Computed values

- HoIrGe in Pnma: r2SCAN crystal density 12.96 g/cm^3, signed distance to the hull of all other phases (positive above) -38 meV/atom, Fermi-level density of states 0.31 per eV per atom
- Zn2BeO3 in Imm2: r2SCAN magnetic moment per atom 0.0 μ_B/atom
- MgSi2B12 in C2/m: r2SCAN average volume per atom 9 Å^3/atom; vs experimental value: MgSi2B12 (Pnma): volume 9.35 Å³/atom (diffraction)
- HfPt5Zn in P4/mmm: r2SCAN calculated energy gap 0.0 eV
- tetragonal CrB: r2SCAN modulus of elasticity in shear 244 GPa, tensile modulus 562 GPa
- Si4SeS7 in C2: HSE06 calculated minimum direct band gap 2.37 eV, calculated SOC-corrected band gap 2.36 eV
- orthorhombic Mo3Y2O12(100) in Pbcn: r2SCAN ionization potential 8.2 eV
- Ir2As in Fm-3m: r²SCAN+rVV10 modulus of elasticity in shear 93 GPa, tensile modulus 250 GPa
- CdSrSiS4 in I-4: r²SCAN+rVV10 crystal density 3.61 g/cm^3, cohesive energy of the solid 4.22 eV per atom; vs experimental value: CdSrSiS4 (orthorhombic): density 3.559 g/cm³ (single crystal, calculated from X-ray cell)
- AlTlTeO6 in P321: HSE06 calculated minimum direct band gap 2.78 eV, calculated SOC-corrected band gap 2.75 eV
- GeSeS(100) in I212121: r²SCAN+rVV10 ionization potential 6.1 eV
- Ba2P2S6 in P-1: r²SCAN+rVV10 magnetic moment per atom 0.0 μ_B/atom
- WAlO4 in C2/m: r²SCAN+rVV10 modulus of elasticity in shear 154 GPa, tensile modulus 389 GPa
- Cd6Hg26PbSe32 in P-43m: r²SCAN+rVV10 calculated energy gap 0.0 eV
- Ga2PtMg in Cmcm: r2SCAN modulus of elasticity in shear 31 GPa, tensile modulus 86 GPa
- Ca4Sb3 in I-43d: r2SCAN modulus of elasticity in shear 20 GPa, tensile modulus 52 GPa